Computed values

Crystal & Space group & Functional & Remark & Formation energy from the elements [eV/atom] & observed \\
\hline
Al$_{2}$GaInSb$_{4}$ & No. 115 & r²SCAN & - & -0.23 & - \\
Hf2AlC & R3m & r2SCAN+SOC & doubtful: it includes the strain energy of another functional's geometry & -0.77 & - \\
SnTi & No. 191 & PBEsol & - & -0.30 & - \\
PdRb$_{2}$Se$_{2}$ & No. 71 & LDA & - & -0.98 & - \\
antiperovskite AlLa$_{3}$N & - & PBEsol & - & -0.79 & - \\
InKSiGeO$_{6}$ & No. 5 & MACE-MPA-0 (machine-learned potential) & - & -2.20 & - \\
SnCd$_{2}$SiAs$_{4}$ & No. 121 & r2SCAN+SOC & doubtful: it includes the strain energy of another functional's geometry & -0.16 & - \\
GaBiSO$_{6}$ & No. 149 & r2SCAN+D3(BJ) & - & -1.36 & - \\
Co$_{2}$AuLa & No. 160 & revTPSS & doubtful: it includes the strain energy of another functional's geometry & -0.08 & - \\
SnAuSb & No. 216 & rSCAN & - & 0.04 & - \\
In$_{5}$AgTe$_{8}$ & No. 111 & PET-MAD-S 1.6 (machine-learned potential) & - & -0.45 & formation enthalpy = -507.1 kJ/mol (powder, 298 K, solid-state EMF at 420-489 K) \\
Ga5As4Bi & Imm2 & r²SCAN & - & -0.34 & - \\
GaCuPtIr & No. 216 & optB88-vdW & - & -0.24 & - \\
ScY$_{7}$O$_{4}$ & No. 5 & r²SCAN & - & -2.07 & - \\
Ir$_{7}$Ru & No. 225 & LDA & - & -0.02 & - \\
ScCsS$_{2}$ & No. 166 & LDA & - & -1.90 & - \\
RbPN$_{2}$ & No. 227 & r²SCAN & - & -0.64 & - \\
SnAg$_{2}$GeTe$_{4}$ & No. 42 & r²SCAN & - & -0.09 & - \\
Heusler AlCu$_{2}$Sc & - & r²SCAN & - & -0.45 & - \\
Sn$_{2}$WZrSe$_{3}$S$_{5}$ & No. 1 & r2SCAN+D3(BJ)-ATM & - & -0.77 & - \\
SnCuAu$_{2}$Sr & No. 119 & PET-MAD-S 1.6 (machine-learned potential) & - & -0.45 & - \\
AgZnSrBa & No. 216 & HSE06 & - & -0.17 & - \\
NiCu$_{5}$ & No. 123 & PBEsol & - & 0.01 & - \\
MoHfZr & No. 107 & HSE06 & doubtful: it includes the strain energy of another functional's geometry & 0.06 & - \\